With DFT (PBEsol), we obtain for rocksalt SrTe (space group Fm3̄m, no. 225) (+3.6% biaxial strain parallel to (111), zero out-of-plane strain) an energy relative to the unstrained cell of 21.71 meV/atom and a mean in-plane stress, positive in tension of 2.520 GPa.

Calculations on rhombohedral ScBO₃ (space group R3̄c, no. 167) (lattice parameters set to LuBO₃ values) with vdW-DF-cx (remark: doubtful) yield a hole mass (harmonic mean over directions) of 1.843 m_e.

Calculations on ε-Ti₂N (space group P4₂/mnm, no. 136) with GFN1-xTB (tight binding) yield a volume of 12 Å³ per atom. Measurements on it find a volume of 12.37 Å³/atom (diffraction).

Calculations on antiperovskite Ni₃CdN (biaxial ε_∥ = +1%, (001) plane) with AM05 yield a density of states within about 0.2 eV of the Fermi level of 0.660 states/eV per atom, an energy relative to the unstrained cell of 2.339 meV/atom and a mean in-plane stress, positive in tension of 3.374 GPa.

With DFT (PBEsol), we obtain for tetragonal ordered Ga₀.₅Al₀.₅N (space group P4/mmm, no. 123) (biaxial ε_∥ = -1.2%, (001) plane) a shear modulus (Hill average) of 194.4 GPa, a Young's modulus (Hill average) of 467.9 GPa, an elastic constant C11 of 601.7 GPa, an elastic constant C12 of 52.68 GPa and an elastic constant C13 of 173.3 GPa.

With PET-OMAD-S (machine-learned potential), we obtain for B2 TaMo a volume of 16 Å³ per atom.

Calculations on tetragonal intermetallic ScAu₂ (space group I4/mmm, no. 139) with DFT (PBEsol) yield a bulk modulus of 139 GPa.

With DFT (PBE), we obtain for rhombohedral ordered Mg₀.₅Cd₀.₅Se (space group R3̄m, no. 166) (lattice parameters set to MgZnSe₂ values) a mean electron mass of 0.24 electron masses.